Formula; Space group; Case; Method; Remark; Result; experiment
ZrGa2; Cmmm; (131) surface; RPBE; -; RPBE E_ads(N₂, molecular) -0.44 eV; -
Hg2 Se3 Zn1; Cc; Cl in an interstitial position (Clᵢ); r2SCAN+rVV10; with the framework broken; interstitial chlorine binding energy -0.53 eV; -
ScAu2In; Fm-3m; -; PBEsol; -; atomic volume 19 Å3/atom; volume 18.73 Å³/atom (diffraction)
Cu2 In2 Mg1 S5; Cm; -; the study of doping limits (r2SCAN, against HSE06's band edges); -; "upper limit of the Fermi level under n-type doping, measured down from the CBM 0.16 eV; p-type Fermi-level pinning energy above the valence-band maximum 0.15 eV"; -
Ag2 Be1 S3 Se1 Sn1; Cm; -; r2SCAN+rVV10; -; net spin moment 0.0 Bohr magnetons per atom; -
lutetium nickelate; P2₁/c; -; r2SCAN+U; -; "density 9.10 g cm⁻³; energy relative to competing phases -5 meV atom⁻¹"; -
Br4 K1 S1 Ta1; C2; -; HSE06+D3; -; heat of formation -1.2 eV/atom; -
ordered Hg₀.₂₅Zn₀.₇₅O; Pmn2₁; neutral Zn vacancy (V_Zn), μ_Zn at the Zn-rich limit; r²SCAN; -; formation enthalpy 5.7 eV; -
Sr2BeO3; Cmce; -; r2SCAN+rVV10; -; calculated band-gap energy 4.5 eV; -
La4Si3; I-43d; -; r²SCAN; -; atomic volume 29 Å3/atom; -
beta-Si3N4; P63/m; start: r²SCAN; GW (G0W0 from r2SCAN); -; calculated band-gap energy 6.7 eV; Si3N4 (amorphous): band gap 5.0 eV (approximate value)
As1 P1 Sn1 Zn1; I2₁2₁2₁; -; r2SCAN+rVV10; -; bulk modulus 70 GPa; -
Y6GaSi2; Immm; -; r²SCAN; -; bulk modulus 63 GPa; -
wurtzite AlN; P63mc; -; r²SCAN; -; net spin moment 0.0 Bohr magnetons per atom; -
Ba1 Ni2 Si1; Pmmn; -; r²SCAN; -; "density 5.94 g cm⁻³; energy relative to competing phases -45 meV atom⁻¹; cohesive energy 4.46 eV/atom; electronic DOS g(EF) 0.41 per eV per atom"; -
Si4 Y2 Zr3(210) surface; P4₁2₁2; -; r2SCAN+rVV10; -; surface formation energy 2.0 J m-2; -
Ba1 La1 O6 Ru1 Zn1; P1; -; r²SCAN; -; "density 6.99 g cm⁻³; energy relative to competing phases 20 meV atom⁻¹; cohesive energy 5.43 eV/atom"; -
Ce3 Cu4 Ge4; Immm; -; r²SCAN; the magnetic order is undecided; net spin moment 0.0 Bohr magnetons per atom; -
Mn3 O8 Zn2; P6₃mc; -; r²SCAN; -; heat of formation -1.9 eV/atom; -
half-Heusler TiPdSb; -; without spin polarization; r2SCAN+rVV10; -; "density 7.77 g cm⁻³; cohesive energy 4.59 eV/atom; electronic DOS g(EF) 1.471 per eV per atom"; -
Lu2 O7 Zr2; C2/m; -; HSE06; -; calculated band-gap energy 5.8 eV; -
As1 Au1 O4; C2/c; -; HSE06; -; calculated Eg (direct) 3.77 eV; -
Ca7 N9 V3; P2₁/m; Ti incorporated on the vanadium sublattice (Ti_V); r2SCAN, against HSE06's band edges; -; "ionization energy of the deepest defect level, measured from the nearer band edge 0.29 eV; defect acceptor level above the valence band edge 0.29 eV; classical energy barrier to non-radiative capture at the defect 0.26 eV; acceptor-related emission peak energy 0.60 eV"; -
rutile-type tantalum(IV) oxide(100) surface; -; -; r²SCAN; -; surface formation energy 1.6 J m-2; -
C3 Ti5 V1; C2/m; -; r²SCAN; -; "density 4.67 g cm⁻³; energy relative to competing phases 68 meV atom⁻¹; cohesive energy 6.35 eV/atom; electronic DOS g(EF) 0.59 per eV per atom"; -
Ba4 Ga1 O8 Ta1; Cmmm; -; r²SCAN; -; atomic volume 16 Å3/atom; -
Al2Si2O7; C2/c; -; r²SCAN; -; atomic volume 10 Å3/atom; -
HgBiP; P3m1; (01-11) surface; r2SCAN+rVV10; -; surface formation energy 0.5 J m-2; -
Ba2 Mg15 Na2(10-11) surface; R-3m; -; r2SCAN+rVV10; -; work function Φ 3.2 eV; -
Cd1 Ge7 In16 Te32; I-4; -; PBEsol; -; atomic volume 35 Å3/atom; -
Fe1 La1 Si1; P4/nmm; -; r²SCAN; -; "shear modulus G 31 GPa; Young's modulus 79 GPa"; -
ordered InAs₀.₇₅P₀.₂₅; Pmm2; Ar in an interstitial position (Arᵢ); the study of a defect (r2SCAN+rVV10, against HSE06's band edges); -; "defect formation energy for a midgap Fermi level, minimized over the allowed atomic chemical potentials 3.15 eV; ΔEf of the interstitial (EF at mid-gap, μ of the pure element) 3.15 eV"; -